DFT results

| Compound | Symmetry | System | lab value | Functional | Remark | Result |
|---|---|---|---|---|---|---|
| GdPd2Si2 | No. 139 | -4.5% uniaxial strain parallel to [001] | - | HSE06 | - | net spin moment 1.4 μB/atom |
| SbI2 | No. 12 | - | - | r2SCAN+D3(BJ) | - | computed minimum direct band gap 0.802 eV |
| MoCo3Pt2Ni2 | No. 115 | at p = 4 GPa | - | PBEsol | - | mean density of states in a window of roughly ±0.2 eV centred on E_F 1.092 states/eV per atom; spin polarization around the Fermi energy -66.84 %; maximum site-projected spin moment 1.833 μ_B |
| K2VFCl4 | P4/mmm | - | - | LDA | doubtful: it includes the strain energy of another functional's geometry | formation energy -2.1 eV atom⁻¹ |
| SrZrSe3 | Pnma | -1% uniaxial strain along [001] | - | PBEsol | - | V/N 25 Å³/atom |
| Lu3CuGeS7 | No. 173 | - | - | HSE06 | - | computed energy band gap 2.8 eV |
| Sr4CaSnS6 | No. 12 | - | - | r²SCAN | - | ρ_calc 3.657 g/cc; mean NN distance 2.944 Å; a-axis length 7.318 Å; lattice constant b 12.63 Å; lattice parameter c 7.313 Å; angle β between the conventional lattice vectors a and c 109.5 degrees |
| Ni6PdCo | No. 123 | - | - | MACE-MPA-0 (machine-learned potential) | without LO-TO splitting | top zone-centre optical mode 259 cm-1 |
| eta-Mn3N2 | - | opposite spins on successive (110) layers | - | PBEsol | - | V/N 9 Å³/atom |
| HgCd5Se3Te3 | No. 6 | - | - | WC | doubtful: the gap is so narrow that the bands may be crossed or inverted | computed energy band gap 0.0 eV |
| Hf4BC3 | No. 221 | - | - | MS2 | - | V/N 13 Å³/atom |
| Ta2Se3 | P21/m | -1.5% biaxial strain in the (001) plane | - | PBEsol | - | mean density of states in a window of roughly ±0.2 eV centred on E_F 0.379 states/eV per atom; strain energy 4.439 meV atom⁻¹; mean in-plane stress σ_∥ (positive = tensile) -2.420 GPa |
| Mg2Zn3SSe4 | R3m | -3% biaxial strain in the (10-10) plane | - | PET-MAD-S 1.6 (machine-learned potential) | - | strain energy 13.66 meV atom⁻¹; mean in-plane stress σ_∥ (positive = tensile) -3.179 GPa |
| monoclinic NbTe2 | No. 12 | - | - | optB88-vdW | doubtful: it includes the strain energy of another functional's geometry | formation energy -0.4 eV atom⁻¹ |
| wurtzite CdS | - | sheared by +1.5% between the [0001] and [11-20] axes | unstrained CdS (greenockite, P63mc): band gap 2.4 eV | HSE06 | - | computed minimum direct band gap 2.183 eV; strain energy 0.305 meV atom⁻¹; τ 0.243 GPa |
| Hg2Zn2S3Te | No. 99 | - | - | r²SCAN | - | mean density of states in a window of roughly ±0.2 eV centred on E_F 0.139 states/eV per atom |
| Ta2MoO8 | No. 35 | (100) biaxial strain, ε = +2.4% | - | SevenNet-l3i5 (machine-learned potential) | - | V/N 15 Å³/atom |
| C54 TiGe2 | Fddd | - | - | optB88-vdW | - | mean density of states in a window of roughly ±0.2 eV centred on E_F 0.375 states/eV per atom |
| NbSe2 | P63mc | -1% uniaxial strain along [11-20] | unstrained NbSe2 (P63/mmc): band gap 0 eV (a metal, no gap) | rev-vdW-DF2 | - | computed energy band gap 0.0 eV |
| Zr2CoNiPb2 | P-4m2 | - | - | HSE06 | - | mean density of states in a window of roughly ±0.2 eV centred on E_F 0.152 states/eV per atom; spin polarization around the Fermi energy -33.77 %; maximum site-projected spin moment 1.328 μ_B |
| BaSrHf2O6 | No. 225 | - | - | SevenNet-l3i5 (machine-learned potential) | - | compression modulus 161 GPa |
| C3H5N9 | No. 2 | at p = 4.5 GPa | - | r2SCAN+D3(BJ) | - | a-axis length 4.747 Å; lattice constant b 5.656 Å; lattice parameter c 10.98 Å; ρ_calc 2.027 g/cc; mean NN distance 1.189 Å; min. H–1NN distance 1.015 Å |
| MgCd2Zn4Te7 | No. 160 | - | - | AK13 | - | average electron effective mass 0.19 m₀ |
| YbI2 | No. 58 | sheared by +5.4% between the [001] and [100] axes | - | HSE06+BSE | - | median photon energy hν for optical transitions 6.027 eV |
| Ti2STe3 | No. 6 | - | - | r2SCAN+rVV10 | - | computed energy band gap 0.0 eV |
| BaCaPH | No. 186 | - | - | r²SCAN | - | C13 28.14 GPa; C33 33.05 GPa; C44 24.99 GPa; ν (Hill average) 0.290; v_L (polycrystal) 4.227 km s⁻¹; transverse acoustic velocity v_T in polycrystalline form 2.299 km s⁻¹ |
| CsNaTlBi | R3m | - | - | r²SCAN | - | formation energy -0.4 eV atom⁻¹ |
| monoclinic InTaO4 | - | - | - | LAK | - | average electron effective mass 1.10 m₀ |
| Li2HgSiS3Se | No. 1 | - | - | PBEsol+D3(BJ) | doubtful: it includes the strain energy of another functional's geometry | relative energy vs. the Cm ordering with 67% heteroatomic pairs 4.019 meV atom⁻¹ |
| BaCa5O6 | No. 12 | (001) biaxial strain, ε = +1.5% | - | HSE06 | - | V/N 15 Å³/atom |
| IrBiS | No. 198 | -3.6% uniaxial strain parallel to [001] | - | r2SCAN+D3(BJ)+SOC | - | average electron effective mass 0.70 m₀ |
| Ni2Cu3Pt3Al2 | No. 6 | - | - | PBEsol | - | computed energy band gap 0.0 eV |